We ran r²SCAN+U+rVV10 on VKCl3 (Pnma, no. 62) and found that its V/N is 23.4 Å³/atom. We ran r²SCAN+rVV10 on V2SIBr (P2/m, no. 10) and found that its ΔH_f is -1.11 eV per atom. When beta-silver metavanadate (Cm, no. 8) is calculated with r2SCAN, the mass density is 5.51 g cm⁻³, the decomposition energy ΔE_d (compound minus competing phases) is -11 meV/atom and the atomization energy per atom is 5.07 eV per atom. When AgVO3 (orthorhombic) is measured, the density is 5200 kg/m³. When MgO (magnesium oxide) (Fm-3m, no. 225) (spin-paired calculation) is calculated with r2SCAN, the ΔH_f is -2.97 eV per atom. In experiments on MgO (Fm-3m), the formation enthalpy is -601.7 kJ/mol (298 K, Kubaschewski thermochemical tables). We ran r2SCAN on SrBaPBr (R3m, no. 160) and found that its ε_elec from r2SCAN is 4.98. When Nb3LiO6 (Immm, no. 71) is calculated with r2SCAN, the mass density is 5.43 g cm⁻³, the decomposition energy ΔE_d (compound minus competing phases) is 19 meV/atom, the atomization energy per atom is 6.49 eV per atom and the N(E_F) is 0.08 per eV per atom. We ran HSE06 on Ga2CaP2 (P6_3/mmc, no. 194) and found that its calculated energy gap is 0.76 eV. When WTa3C3 (R3m, no. 160) is calculated with r²SCAN+rVV10, the V/N is 11.9 Å³/atom. We ran r²SCAN+U on PdNiNa2F6 (R3, no. 146) and found that its maximum local moment m_max is 1.71 μB, its J_s is 0.00 T and its energy advantage of parallel spin alignment over the best alternative arrangement is -80 meV per magnetic atom. When La2GaGe2 (Immm) is calculated with r2SCAN, the V/N is 24.8 Å³/atom. When Ga6Pt7Sc4 (Im-3m, no. 229) (pair: Ga Pt) is calculated with PET-MAD, in a cluster expansion on structures that the potential relaxed and DFT didn't (remark: or higher), the disordering temperature from a cluster expansion fitted to a machine-learning potential is 4000 K and the onset temperature of the fully disordered phase (ML-potential cluster expansion) is 4000 K. When PbCu2Zr2 (P4/mbm, no. 127) is calculated with r2SCAN, the elastic shear modulus is 60 GPa and the Young's modulus of elasticity is 154 GPa. We ran r2SCAN on Zr2Co2Pb (Cmmm) and found that its V/N is 18.3 Å³/atom. When Ga2Co15Y2 (R-3m, no. 166) is calculated with r2SCAN, the mass density is 8.15 g cm⁻³, the decomposition energy ΔE_d (compound minus competing phases) is 71 meV/atom, the atomization energy per atom is 4.55 eV per atom and the N(E_F) is 0.67 per eV per atom. When V2Ca5N6 (C2/m, no. 12) is calculated with HSE06, the calculated energy gap is 1.27 eV. We ran PBE on chalcopyrite lithium aluminum telluride and found that its net magnetization is 0.00 Bohr magnetons per atom.